MgLiCuSiSTe3 [P1] by GW (G₀W₀@r2SCAN) → calculated direct band gap 2.107 eV, median energy of optical transitions 5.702 eV
La4Bi3Te [P2/c], +1% biaxial strain in the (100) plane by HISS → electronic density of states near the Fermi level (within about 0.4 eV) 0.267 states/eV per atom, energy difference ΔE with respect to the unstrained lattice 1.866 meV/atom, mean in-plane stress σ∥ (positive = tensile) 0.828 GPa
C28H22O2S4 [P2_1/c], at a pressure of 0.5 GPa by r2SCAN+D3(BJ) → cell volume per atom 10 Å3/atom [observed: C28H22O2S4 (P21/c) at ambient pressure: volume 10.96 Å³/atom (173 K, diffraction)]
ScPd6Ge2 [P-62m] by hybrid DFT (HSE06) → cell volume per atom 15 Å3/atom
Cs2MoF6 [P-3m1] by hybrid DFT (HSE06) → magnetization M 0.2 μ_B/atom
Fe4PtMn3 [C2/m] by DFT (PBEsol) (remark: doubtful) → E_form 0.0 eV per atom
YScTl2S4 [P2/m] by DFT (r2SCAN) → polycrystalline transverse sound velocity 2.326 km/s, elastic Debye temperature θD 263.9 K
ordered Sr2AsCl0.5Br0.5 [P1] by hybrid DFT (HSE06) → mass per unit volume 3.929 g cm⁻³, average nearest-neighbour interatomic distance 3.119 Å, cell length a 8.993 Å, cell length b 8.992 Å, c-axis lattice parameter 11.93 Å
AlAg2Cu5 [C2/m] by EAM (force field) → bulk modulus 113 GPa
ScAgSe2 [P-3m1], +0.75% biaxial strain in the (10-10) plane by hybrid DFT (HSE06) → calculated Eg 1.5 eV
PbZn4S3Se2 [I-4m2] by DFT (PBEsol) → cell volume per atom 23 Å3/atom
ordered Mg0.5Zn0.5Se [R3m] by DFT (r2SCAN) → calculated direct band gap 2.241 eV
TaCo2Al3 [P4/mmm] by DFT (PBEsol) → electronic density of states near the Fermi level (within about 0.2 eV) 0.509 states/eV per atom, G_Hill 107.2 GPa, Young's modulus E in the Hill approximation 268.9 GPa, single-crystal elastic constant C11 322.8 GPa, single-crystal elastic constant C12 106.6 GPa, single-crystal elastic constant C13 131.9 GPa
CuSn2Te3 [Immm] by DFT (r2SCAN) → cell volume per atom 28 Å3/atom
TaNbFe [Fmmm] by SevenNet-l3i5 (machine-learned potential) → G_Hill 16.59 GPa, Young's modulus E in the Hill approximation 48.32 GPa, Poisson's ratio νH in the Hill approximation 0.456, polycrystalline longitudinal elastic wave velocity vl 4.229 km/s, polycrystalline transverse sound velocity 1.204 km/s, elastic Debye temperature θD 162.4 K
ZrCu4Al8 [I4/mmm] by DFT (r2SCAN) → E_form -0.3 eV per atom